DFT results

DFT (LDA) gives famatinite-type In0.25Ga0.75P (I-42m, no. 121) (cell parameters taken from InAl3P4) (remark: doubtful) an effective mass of electrons of 0.10 m_e.
DFT-PBEsol predicts that LiZnN (F-43m, no. 216) has a formation enthalpy of -0.35 eV atom⁻¹. In experiments on it, the formation enthalpy is -137 kJ/mol (powder, high-temperature oxide melt drop solution calorimetry).
MACE-MPA-0 (machine-learned potential) predicts that SrGaSnH (P3m1) has a formation enthalpy of -0.49 eV atom⁻¹.
DFT-PBE predicts that rock-salt CaS (Fm-3m, no. 225) ((111) in-plane biaxial strain of +0.8%) has a calculated min. direct gap of 3.100 eV. As measured, unstrained CaS (NaCl structure, Fm-3m) has a smallest direct gap of 5.34 eV (2 K, at X).
PET-OMAD-S (machine-learned potential) gives W4Nb (R-3m, no. 166) (remark: without LO-TO splitting) a highest optical phonon frequency at Γ of 230 cm-1.
r²SCAN+D3(BJ) predicts that 2H-SnS2 has a volume per atom of 23.0 Å3/atom.
PET-OMAD-S (machine-learned potential) gives RuCu2Al (Fm-3m) (remark: without LO-TO splitting) a highest optical phonon frequency at Γ of 275 cm-1.
GW (G0W0 from PBEsol) predicts that BeTe (F-43m, no. 216) has a calculated VBM–CBM gap of 2.69 eV. Experimentally, BeTe (F-43m) has a band gap of 2.8 eV (indirect).
DFT-PBEsol predicts that Ti2AlN (P63/mmc, no. 194) ((0001) in-plane biaxial strain of +1%) (remark: doubtful) has an electron-phonon resistivity at 300 K of 18.3 μΩ·cm. Experimentally, unstrained Ti2AlN (P63/mmc) has a resistivity of 39 μΩ cm (295 K).
DFT-HSE06 gives wurtzite AlN (P63mc, no. 186) (+3% [11-20] uniaxial strain, lateral dimensions fixed) a calculated VBM–CBM gap of 5.17 eV. Experiment gives unstrained AlN (wurtzite, P63mc) a band gap of 6.2 eV (300 K, direct).
DFT (LDA) predicts that TaNbC2 (P-6m2) has a DOS within ~0.2 eV of EF of 0.788 states/eV per atom and an avg. Fermi velocity vF of 3.672 10⁵ m/s.
DFT (LDA) gives A15 V3Ge (Pm-3n) a formation enthalpy of -0.39 eV atom⁻¹. In the lab, V3Ge (Pm-3n) shows a formation enthalpy of -141.2 kJ/mol (cubic, 298 K).
GW (G0W0 from PBE) gives beta-cristobalite SiO2 (I-42d, no. 122) (-1% uniaxial deformation along [001]) a calculated VBM–CBM gap of 8.95 eV. As measured, unstrained SiO2 (phase not stated) has a band gap of 9.0 eV (300 K).
DFT (LDA) predicts that K2Te (Fm-3m) (at 1.5 GPa) has a volume per atom of 38.4 Å3/atom. Experimentally, K2Te (Fm-3m) at ambient pressure has a volume of 45.15 Å³/atom (diffraction).
DFT-PBEsol gives NaTaN2 (R-3m, no. 166) a modulus of rigidity (Hill average) of 102.0 GPa, an E_VRH of 247.5 GPa, an elastic constant C11 of 432.2 GPa, an elastic constant C12 of 83.41 GPa and an elastic constant C13 of 38.80 GPa.
DFT (LDA) predicts that Al4As3Sb (P3m1) has a directionally averaged hole effective mass (harmonic mean) of 0.252 m_e.
GFN1-xTB (tight binding) gives diamond-cubic Ge (Fd-3m) (+1.5% biaxial strain in the (001) plane) a volume per atom of 24.7 Å3/atom. In experiments on unstrained Ge (Fd-3m), the volume is 22.64 Å³/atom (298 K, diffraction).
DFT-PBEsol gives MgCu2-type BaPd2 a volume per atom of 20.5 Å3/atom.
DFT-PBEsol gives InGaAs2 (P-4m2) (on the lattice of InGaP2) an average nearest-neighbor distance ⟨dNN⟩ of 2.417 angstrom and an average distance from the As site to its 4 nearest neighbors of 2.452 angstrom.
DFT-PBEsol gives WNb (Pm-3m, no. 221) (remark: doubtful) an avg. Fermi velocity vF of 8.306 10⁵ m/s.
DFT (LDA) predicts that zinc-blende ZnS ((001) in-plane biaxial strain of +3%) (remark: doubtful) has an average in-plane stress (tensile positive) of 2.605 GPa.
DFT-r2SCAN gives Nb2Si (P-3m1, no. 164) a DOS within ~0.2 eV of EF of 0.477 states/eV per atom, an avg. Fermi velocity vF of 5.625 10⁵ m/s, a modulus of rigidity (Hill average) of 45.52 GPa, an E_VRH of 124.4 GPa, an elastic constant C11 of 213.0 GPa and an elastic constant C12 of 106.7 GPa.
DFT-PBEsol gives CaCd2P2 (C2/m, no. 12) a bulk elastic modulus of 64 GPa.
DFT-PBEsol predicts that YTlTe2 (R-3m, no. 166) has a volume per atom of 33.0 Å3/atom.
PET-OMat-S (machine-learned potential) gives Ti2CS MAX phase ((0001) in-plane biaxial strain of +2%) a volume per atom of 12.8 Å3/atom. Measurements on unstrained Ti2CS (P63/mmc) find a volume of 12.49 Å³/atom (diffraction).
DFT-PBEsol gives zinc-blende AlP (F-43m, no. 216) ((001) in-plane biaxial strain of -1%) a calculated min. direct gap of 3.180 eV. Experimentally, unstrained AlP (cubic, F-43m) has a smallest direct gap of 3.6 eV (4.2 K, at Γ point).
DFT-PBEsol gives CsCl-type LiAg (+2% biaxial strain in (110), no Poisson relaxation) an average nearest-neighbor distance ⟨dNN⟩ of 2.707 angstrom, a shortest Li–X distance (X in the first shell) of 2.707 angstrom and a longest Li bond length in the first coordination shell of 2.743 angstrom.
DFT-r2SCAN gives body-centered cubic Mo (+1.6% biaxial strain in (001), no Poisson relaxation) a DOS within ~0.2 eV of EF of 0.575 states/eV per atom, an avg. Fermi velocity vF of 8.032 10⁵ m/s, a ħω_p (directional average) of 8.307 eV, an unscreened plasma energy in the basal plane of 8.277 eV, a Drude ħω_p (c-axis component) of 8.367 eV and a bulk resistivity × MFP, directional mean of 6.569 10⁻¹⁶ Ω m². Experiment gives Mo (Im-3m) a product of resistivity and mean free path of 7.7 10⁻¹⁶ Ω m² (film, 295 K, by Fuchs' model, Fuchs-Sondheimer fit of resistivity against thickness). Experiment gives unstrained Mo (Im-3m) a plasma energy of 7.5 eV and a plasma energy of 7.46 eV (Drude fit by eye to infrared optical constants).
DFT-r2SCAN gives HfC2 (P6/mmm, no. 191) a formation enthalpy of 0.73 eV atom⁻¹.
MACE-MPA-0 (machine-learned potential) gives In2NSb (P-4m2, no. 115) (remark: doubtful: it relaxed to a cell whose proportions differ from the given one's by over 8%) a volume per atom of 24.2 Å3/atom.
DFT-PBEsol predicts that ordered AlP0.5As0.5 (P-4m2, no. 115) has a modulus of rigidity (Hill average) of 42.74 GPa, an E_VRH of 108.7 GPa, an elastic constant C11 of 145.1 GPa, an elastic constant C12 of 33.49 GPa and an elastic constant C13 of 59.98 GPa.
DFT-PBEsol gives TaGe3 (I4/mmm) a DOS within ~0.2 eV of EF of 0.686 states/eV per atom, an avg. Fermi velocity vF of 5.545 10⁵ m/s, a ħω_p (directional average) of 6.675 eV, an unscreened plasma energy in the basal plane of 6.209 eV, a Drude ħω_p (c-axis component) of 7.520 eV and a bulk resistivity × MFP, directional mean of 7.345 10⁻¹⁶ Ω m².